First-principles data

ordered In$_{0.5}$Ga$_{0.5}$S in R3m, ultrathin sheet, 1-layer slab by DFT (LDA) (remark: doubtful) => ionization potential (IP) 6.41 eV
rh-indium sesquioxide, (0001) slab, film thickness 4.9 Å by DFT-PBE => ionization potential (IP) 5.63 eV [measured: In2O3 (Ia-3): ionisation energy = 8.15 eV]
SSeSi in P3m1, ultrathin sheet, 1-layer slab by hybrid DFT (HSE06) (remark: doubtful) => ionization potential (IP) 6.40 eV
GeHfO$_{3}$, ultrathin sheet by PBEsol+SOC => ionization potential (IP) 5.79 eV
AuCrO$_{2}$ in R$\bar{3}$m, (11$\bar{2}$0) slab, film thickness 9.1 Å by DFT-PBE => ionization potential (IP) 4.37 eV
GeN$_{4}$Si$_{2}$ in P2$_{1}$/m, (010) slab, film thickness 7.4 Å by revPBE+D3(BJ) => ionization potential (IP) 5.52 eV
Cl$_{4}$Cr$_{3}$InO$_{4}$ in Pmm2, ultrathin sheet, 1-layer slab by r²SCANh (remark: doubtful) => ionization potential (IP) 7.22 eV
Cd$_{3}$S$_{3}$Se$_{2}$Zn$_{2}$ in R3m, (11$\bar{2}$0) slab, film thickness 8.1 Å by DFT-PBEsol => ionization potential (IP) 5.89 eV
orthorhombic perovskite strontium tin oxide in Pnma, (001) slab, film thickness 8.7 Å by DFT-PBE => ionization potential (IP) 5.84 eV [measured: SrSnO3 (Pnma): ionisation energy = 8.024 eV (film, 11 nm, in situ UPS)]
SeTe$_{5}$W$_{3}$, ultrathin sheet by HSE06+D3(BJ)-ATM (remark: doubtful) => ionization potential (IP) 4.95 eV
Bi$_{2}$GeS$_{2}$Te$_{2}$ in R3m, ultrathin sheet, 2-layer stack by r²SCAN+rVV10 (remark: doubtful) => ionization potential (IP) 5.39 eV
BiSbSeTe$_{2}$ in R3m, ultrathin sheet, 2-layer stack by r²SCAN+D3(BJ) (remark: doubtful) => ionization potential (IP) 4.95 eV
LaNbO4 in I41/a, (001) surface, 8.6 Å film by HSE06@PBE => ionization potential (IP) 8.02 eV
vacancy-ordered double perovskite cesium hexaiodostannate(IV), (111) slab, film thickness 13.9 Å by DFT (LDA) => ionization potential (IP) 5.91 eV [measured: Cs2SnI6 (Fm-3m): ionisation energy = 5.94 eV (powder, 300 K, UPS)]
ordered In$_{0.5}$Ga$_{0.5}$Sb in P3m1, (11$\bar{2}$0) slab, film thickness 6.8 Å by PBEsol+D3 => ionization potential (IP) 4.83 eV
ordered Mg$_{0.8}$Cd$_{0.2}$S in I$\bar{4}$m2, (100) slab, film thickness 8.1 Å by hybrid DFT (HSE06) => ionization potential (IP) 6.82 eV